hexagonal GeO2, +1.2% (0001) biaxial strain
functional: r2SCAN+D3(BJ)
computed band gap Eg: 3.81 eV
measured: unstrained GeO2 (hexagonal, quartz type, P3121): band gap = 6.6 eV

Ge
functional: DFT-PBE
atomic volume: 24.1 Å³/atom
measured: volume = 22.64 Å³/atom (298 K, diffraction)